First-principles data

crystal, space group, case, lab value, functional, remark, result
Be4MgSe4Te, Imm2, -, -, DFT-HSE06, -, theoretical lowest direct band-gap energy E_dir 2.477 eV; directionally averaged hole effective mass (harmonic mean) 0.461 m_e
Sn2PbSi5, P-42m, -2.25% uniaxial strain along [001], -, DFT (LDA), -, volume 24 Å^3/atom
ordered Ga0.5Al0.5N, R-3m, -, -, DFT-HSE06, -, theoretical lowest direct band-gap energy E_dir 4.286 eV
MgKBO3, C2/c, -, "MgKBO3 (P213): volume 13.30 Å³/atom (295 K, diffraction)", DFT (LDA), -, volume 11 Å^3/atom
AsNO, I212121, -, -, DFT-PBEsol, -, volume 15 Å^3/atom
Mn3Mg3Se4Te2, P3m1, on the lattice of Mg3Zn3Se4Te2, -, HSE12, -, net magnetic moment μ 1.2 μB/atom
VCuN2, R-3m, -, -, DFT-HSE06, -, heat of formation -0.1 eV atom⁻¹
ordered Sr0.5Ca0.5Br, R-3m, -, -, DFT-HSE06, -, elastic-constant Debye temperature T_D 112.0 K
NiZr3O, Cmcm, "+1.5% biaxial strain in the (010) plane, other dimensions held", -, DFT (LDA), -, "near-Fermi-level density of states (DOS, window half-width ≈ 0.2 eV) 0.704 states/eV per atom"
magnesium telluride (MgTe), R-3m, +0.5% biaxial strain in the (0001) plane, unstrained MgTe (P63mc): volume 32.42 Å³/atom (diffraction), MACE-MPA-0+D3(BJ) (machine-learned potential), -, volume 32 Å^3/atom
GaTi, Amm2, -, -, DFT-r2SCAN, -, volume 16 Å^3/atom
AlMo, P4/nmm, -, -, DFT-PBEsol, -, elastic-constant Debye temperature T_D 527.3 K
Zn2Pd2Sc, P-3m1, -, -, DFT-PBEsol, -, heat of formation -0.5 eV atom⁻¹
LiHfIrGe, F-43m, -, -, DFT (LDA), -, static ε_r 26
AlBiSb2S6, R3m, -, -, DFT (LDA), -, volume 22 Å^3/atom
AgPdSrBa, Amm2, +1% biaxial strain in the (001) plane, -, DFT-r2SCAN, -, lowest zone-center optical phonon frequency (negative if imaginary) 60.57 cm-1
TiBe5, P6/mmm, -, -, DFT-HSE06, -, heat of formation -0.2 eV atom⁻¹
ordered Cs0.5Rb0.5MgBi, P4mm, -, -, DFT (LDA), -, lowest zone-center optical phonon frequency (negative if imaginary) 48.63 cm-1
Al5NAs4, R3m, -, -, DFT-PBEsol, -, lowest zone-center optical phonon frequency (negative if imaginary) 47.68 cm-1
PbSnScLiO6, R3, -, -, DFT-PBEsol, -, bulk modulus 119 GPa
GaZn2Zr, I4/mmm, -, -, PET-OMAD-S (machine-learned potential), without LO-TO splitting, highest phonon wavenumber at q = 0 (without LO–TO splitting) 229 cm-1
GaIn2Ru6Nb3, Immm, -, -, DFT-r2SCAN, -, heat of formation -0.4 eV atom⁻¹
strontium pyroniobate (Sr2Nb2O7), Cmc21, -, -, DFT-HSE06, -, lowest zone-center optical phonon frequency (negative if imaginary) 48.86 cm-1
AlRu2Hf, R-3m, -, -, DFT-r2SCAN, -, theoretical band gap E_g 0.0 eV
ZnMo4GeC2, P-6m2, -, -, rSCAN, -, volume 13 Å^3/atom
BiPd3, Pmmn, on the lattice of Pd3Sn, -, DFT-r2SCAN, -, mean nearest-neighbour (NN) spacing 2.770 Å; average distance from the Bi site to its 12 nearest neighbors 2.834 Å
3R-molybdenum disulfide, R3m, at 1 GPa, "MoS2 (P63/mmc) at ambient pressure: highest zone-centre phonon 470 cm⁻¹ (300 K, infrared reflectivity)", rev-vdW-DF2, without LO-TO splitting, highest phonon wavenumber at q = 0 (without LO–TO splitting) 458 cm-1
NaSbTi2O6, C2/m, -, -, DFT-PBEsol, -, lowest zone-center optical phonon frequency (negative if imaginary) -93.70 cm-1; ⟨ε_∞⟩ 5.330; isotropically averaged refractive index n(λ → ∞) 2.309
wurtzite BeO, P63mc, -, "a = 2.69, c = 4.34 Å (bromellite, wurtzite type), density 3.02 g/cm³ (bromellite)", DFT-r2SCAN, -, a-axis length 2.690 Å; lattice parameter c 4.370 Å; calculated density 3.032 g/cc; mean nearest-neighbour (NN) spacing 1.643 Å; mean nearest-neighbour (NN) distance of beryllium for a coordination number of 4 1.645 Å
InCo2PdSb, P3m1, -, -, MACE-MPA-0 (machine-learned potential), without LO-TO splitting, highest phonon wavenumber at q = 0 (without LO–TO splitting) 238 cm-1
ordered AgAlSe1.5Te0.5, C2, -, -, AK13, -, CBM effective mass 0.25 m_e
Al2Ga2N3As, Cm, -, -, TPSS, doubtful: it includes the strain energy of another functional's geometry, heat of formation -0.5 eV atom⁻¹